DFT results

[DFT (r2SCAN)] U2Pt2Sn in P4/mbm: mass density = 14.45 g/cm³, formation energy with respect to competing phases = -30 meV per atom, energy of cohesion = 5.94 eV atom⁻¹, N(EF) = 0.91 per eV per atom
[hybrid DFT (HSE06)] LuMoO7I in P3, trigonal: calculated Eg^dir = 5.79 eV
[DFT (r2SCAN)] InCd3KO5 in R3m, rhombohedral: bulk elastic modulus = 109 GPa
[r2SCAN+rVV10] BeNi2NaAs in P4/nmm, tetragonal: mass density = 5.49 g/cm³, formation energy with respect to competing phases = 48 meV per atom, energy of cohesion = 3.97 eV atom⁻¹, N(EF) = 0.43 per eV per atom
[r2SCAN+rVV10] RbC6F in P3m1, trigonal: mass density = 2.84 g/cm³, formation energy with respect to competing phases = 78 meV per atom, energy of cohesion = 6.65 eV atom⁻¹
[r2SCAN+D3] selenium (Se) in C2/m, monoclinic: formation energy per atom = 0.09 eV atom⁻¹; vs measured: Se (amorphous, vitreous): formation enthalpy 5 kJ/mol (298 K)
[DFT (r2SCAN)] RuNb2Si in Cmmm, orthorhombic: cell volume per atom = 15.6 Å3/atom
[r2SCAN+U] VMoF5 in C2/c: mass density = 3.31 g/cm³, formation energy with respect to competing phases = 141 meV per atom
[DFT (r2SCAN)] Nb4N3H2 in P-3m1: calculated band gap = 0.00 eV
[r2SCAN+U] V2RbF6 in Fm-3m, cubic: mass density = 3.80 g/cm³
[DFT (r2SCAN)] C15 Bi2K: formation energy per atom = -0.35 eV atom⁻¹
[hybrid DFT (HSE06)] Tl2HfF6 in Amm2: cell volume per atom = 18.3 Å3/atom
[DFT (PBE)] Pd2GdGe2 in I4/mmm, tetragonal: magnetic moment = 0.00 Bohr magnetons per atom
[DFT (PBE)] D022 VNi3 in I4/mmm: magnetic moment = 0.00 Bohr magnetons per atom
[DFT (r2SCAN)] Be2(BO3)F·H2O in P1, triclinic: calculated band gap = 6.78 eV
[DFT (r2SCAN)] PuBaF6 in C2, monoclinic (remark: the magnetic order is undecided): magnetic moment = 0.50 Bohr magnetons per atom
[DFT (r2SCAN)] AcPtIn2 in Cmcm: magnetic moment = 0.00 Bohr magnetons per atom
[r2SCAN+D4] WAsOF7 in P2_1/m, monoclinic: cell volume per atom = 14.7 Å3/atom
[r2SCAN+U, with Eu²⁺ and U = 5 eV] Y2EuO4 in Fd-3m, cubic: lowest empty 4f level in r2SCAN+U = 12.9 eV, top of the occupied 4f states (r2SCAN+U) = 2.3 eV
[r2SCAN+D4] BiAsTeS2 in P2_1/c, monoclinic: magnetic moment = 0.00 Bohr magnetons per atom
[hybrid DFT (HSE06)] magnesium nitride chloride (Mg2NCl) in I-42d, tetragonal: cell volume per atom = 17.7 Å3/atom
[DFT (r2SCAN)] NaBrO4 in I4_1/a, tetragonal: mass density = 3.44 g/cm³, formation energy with respect to competing phases = 293 meV per atom, energy of cohesion = 2.62 eV atom⁻¹
[r2SCAN+U] Cr2SrO4 in P2/c, monoclinic: magnetic moment = 0.00 Bohr magnetons per atom
[DFT (r2SCAN)] sodium plumbate (Na2PbO3) in Immm, orthorhombic: magnetic moment = 0.00 Bohr magnetons per atom
[DD-RSH-CAM with spin-orbit coupling] cubic barium stannate in Pm-3m, cubic: calculated band gap = 4.19 eV; vs measured: band gap 3.1 eV (perovskite)
[DFT (r2SCAN)] Mo6SrSe2S6 in R-3, rhombohedral (remark: the magnetic order is undecided): magnetic moment = 0.11 Bohr magnetons per atom
[hybrid DFT (HSE06)] WKSbO6 in Ima2, orthorhombic: calculated Eg^dir = 4.67 eV
[DFT (PBE)] AlB2-type zirconium diboride: cell volume per atom = 10.3 Å3/atom; vs measured: volume 10.18 Å³/atom (diffraction)
[r2SCAN+rVV10] PtTeCl in P21/c: cell volume per atom = 25.0 Å3/atom
[HSEsol] Pt3PdS4 in Cmmm, orthorhombic: cell volume per atom = 18.2 Å3/atom
[r2SCAN+rVV10] C3H4O2Se in P-1: formation energy with respect to competing phases = 262 meV per atom
[r2SCANh] Be3B14 in R3m: cell volume per atom = 7.1 Å3/atom